{"compound": "Zr2NbO2N3", "space_group": "Cmcm", "method": "the Wannier-Mott model (on r²SCAN's masses and permittivity)", "exciton radius in the hydrogenic Wannier-Mott model [Å]": 11.2, "Wannier-Mott exciton binding energy [eV]": 0.093}
{"compound": "BiYTe", "space_group": "P4/nmm", "method": "r2SCAN", "net magnetic moment μ [μB per atom]": 0.00}
{"compound": "AgZn2InTe4", "space_group": "I-42m", "method": "r²SCAN+rVV10", "remark": "without LO-TO splitting", "highest Γ-point phonon frequency [cm-1]": 181}
{"compound": "MgTiO₅PF", "space_group": "P2₁2₁2₁", "method": "r2SCAN", "net magnetic moment μ [μB per atom]": 0.00}
{"compound": "antifluorite rubidium monoxide", "space_group": "Fm3̄m", "method": "r²SCAN+rVV10", "volume per atom [A^3/atom]": 25.1, "experiment": "volume = 25.52 Å³/atom (diffraction)"}
{"compound": "lithium trifluoroberyllate (LiBeF₃)", "space_group": "Fmmm", "method": "r²SCAN+rVV10", "ρ [g/cm3]": 1.82, "signed distance to the hull of all other phases (positive above) [meV atom⁻¹]": 90, "atomisation energy per atom [eV per atom]": 4.96}
{"compound": "TaGaBa₂O₆", "space_group": "Fm3̄m", "system": "temperature: 300", "method": "self-consistent phonons (a learned potential corrected by r²SCAN, on DFT's structure as the potential relaxed it when warm)", "lowest static phonon frequency in the supercell at 300 K (SCPH, r2SCAN-corrected potential) [cm-1]": 69, "static frequency of the softest cell-doubling mode at 300 K (SCPH, r2SCAN-corrected potential) [cm-1]": 85, "static frequency of the lowest Γ-point optical phonon at 300 K from SCPH with an r2SCAN-corrected potential [cm-1]": 130, "σ^A (300 K, SCPH, r²SCAN-corrected ML potential)": 0.21, "equilibrium volume at 300 K (SCPH, r2SCAN-corrected MLIP) [A^3/atom]": 13.24, "vibrational free energy at 300 K from SCPH with an r2SCAN-corrected potential [meV atom⁻¹]": 25.6}
{"compound": "TiNb10Cu", "space_group": "P4mm", "method": "PBEsol", "logarithmic average phonon frequency ω_log [meV]": 13.6, "λL (clean limit) [nm]": 52, "superconducting coherence length in the clean limit [nm]": 15, "superconducting gap variation over the Fermi surface [%]": 25, "product λ⟨ω²⟩ of EPC constant and mean square phonon frequency [meV²]": 360}
{"compound": "PbSn3Te4", "space_group": "Pm-3m", "method": "r2SCAN", "ΔEf [eV per atom]": -0.32}
{"compound": "Au₃Na₂Si", "space_group": "R3̄m", "method": "r2SCAN", "ρ [g/cm3]": 9.79, "signed distance to the hull of all other phases (positive above) [meV atom⁻¹]": 20, "atomisation energy per atom [eV per atom]": 3.17, "DOS at the Fermi level [per eV per atom]": 0.29}
{"compound": "Fe₂Mn₂N", "space_group": "P4/mmm", "method": "r2SCAN", "root-mean-square Fermi speed ⟨v_F²⟩^(1/2) [10⁵ m/s]": 2.93, "difference in squared plasma frequency (majority spin minus minority spin) [eV²]": -2.7}
{"compound": "Nb₃HfNa₅O₁₂", "space_group": "P3", "method": "HSE06", "calculated band gap [eV]": 3.74}
{"compound": "AlTeBr", "space_group": "Pca2₁", "method": "r²SCAN+rVV10", "net magnetic moment μ [μB per atom]": 0.00}
{"compound": "silver sulphate (Ag₂SO₄)", "space_group": "Ccce", "method": "r²SCAN+D4, averaged at 300 K", "mean hole effective mass mh* [m_e]": 0.99}
{"compound": "Zr₂BN", "space_group": "Cmcm", "method": "r²SCAN+rVV10, at 300 K with vibrations", "V(300 K) from r2SCAN with phonon contributions [A^3/atom]": 12.91}
{"compound": "Mn5Si3-type Zr5Si3", "space_group": "P63/mcm", "method": "r2SCAN", "root-mean-square Fermi speed ⟨v_F²⟩^(1/2) [10⁵ m/s]": 3.98}
{"compound": "Zr₂CO", "space_group": "R3̄m", "method": "PBEsol", "ρ(300 K) [micro-ohm cm]": 15.1}
{"compound": "Cd₆Rh₄Li₃H₃", "space_group": "I4/mmm", "method": "a learned potential, which relaxed it where DFT didn't", "volume V from ML-potential-only geometry optimization [A^3/atom]": 13.90, "E_form (relaxed and evaluated with an ML potential) [eV per atom]": -0.211, "energy above hull (E_hull) from relaxation with only a machine learning interatomic potential [meV atom⁻¹]": 95}
{"compound": "half-Heusler HfCoSb", "space_group": "F-43m", "method": "r2SCAN", "maximum eigenvalue of the hole effective-mass tensor [m_e]": 1.21, "energy separation to the next band at the valence band maximum [eV]": 0.00, "minimum energy separation to the next conduction band for states near the CBM [eV]": 1.10, "minimum energy spacing between the highest and second-highest valence bands near the band edge [eV]": 0.00}
{"compound": "alpha-lead orthovanadate", "space_group": "C2", "method": "r²SCAN+rVV10", "ΔEf [eV per atom]": -2.11, "experiment": "Pb3V2O8 (P21/c): formation enthalpy = -567.7 kcal/mol (powder, 298.15 K, from the elements, solution calorimetry)"}
{"compound": "CrAlLi₆O₄F₄", "space_group": "P2/m", "method": "r²SCAN+U", "ρ [g/cm3]": 3.30, "signed distance to the hull of all other phases (positive above) [meV atom⁻¹]": 4}
{"compound": "Cu₃LiO₂", "space_group": "Pccm", "method": "HSE06", "ΔEf [eV per atom]": -0.86}
{"compound": "bismuth sodium titanate (NaBiTi₂O₆)", "space_group": "Pmc2₁", "method": "r2SCAN", "remark": "without LO-TO splitting", "highest Γ-point phonon frequency [cm-1]": 823}
{"compound": "LiCrF4", "space_group": "Cmmm", "method": "harmonic phonons (r²SCAN+U, with PBE+U's Born charges)", "softest zone-centre optic mode frequency (r²SCAN+U, negative when imaginary) [cm-1]": 70, "highest Γ-point phonon frequency without LO-TO splitting (r2SCAN+U) [cm-1]": 568, "minimum phonon frequency over cell-doubling q-points calculated with r2SCAN+U (negative values indicate imaginary modes) [cm-1]": 77, "frequency of the most unstable phonon mode from r²SCAN+U (negative, or 0 if all modes are stable) [cm-1]": 0, "maximum phonon frequency (r2SCAN+U) [cm-1]": 702, "average phonon frequency (r2SCAN+U) [cm-1]": 331}
{"compound": "Rh₄Ca₃K₉Si₄", "space_group": "P4/nmm", "method": "r2SCAN", "ΔEf [eV per atom]": -0.50}
{"compound": "MgIn2O4", "space_group": "Imma", "method": "r2SCAN", "net magnetic moment μ [μB per atom]": 0.00}
{"compound": "Cs4PbSe3", "space_group": "Amm2", "method": "PBE", "calculated band gap [eV]": 1.65}
{"compound": "Ba4OBr3Cl3", "space_group": "P63mc", "method": "r²SCAN+rVV10", "ρ [g/cm3]": 4.44, "signed distance to the hull of all other phases (positive above) [meV atom⁻¹]": 8, "atomisation energy per atom [eV per atom]": 4.69}
{"compound": "Cr₂Tl₃RbO₈", "space_group": "P2₁/m", "method": "r²SCAN+rVV10", "ρ [g/cm3]": 6.38, "signed distance to the hull of all other phases (positive above) [meV atom⁻¹]": 3, "atomisation energy per atom [eV per atom]": 4.44}
{"compound": "SnCdBi₂O₆", "space_group": "R3", "method": "HSE06", "calculated band gap [eV]": 4.28}
{"compound": "BePd₇", "space_group": "R3", "method": "PBEsol", "net magnetic moment μ [μB per atom]": 0.00}
{"compound": "YbMgGe", "space_group": "Pnma", "method": "r²SCAN, harmonic", "edge wavenumber ratio ν_high/ν_low for the first gap in the r2SCAN lattice vibration spectrum (1 in the absence of a gap)": 1.2, "upper limit of the r2SCAN phonon spectrum [cm-1]": 265, "lowest Γ-point optical phonon frequency (r2SCAN, negative if imaginary) [cm-1]": 66, "germanium phonon band centre ωav (r2SCAN) [cm-1]": 137, "RMS displacement of Ge along one axis at 298 K (r2SCAN) [Å]": 0.089, "RMS displacement of Ge along one axis at 0 K (r2SCAN) [Å]": 0.0433}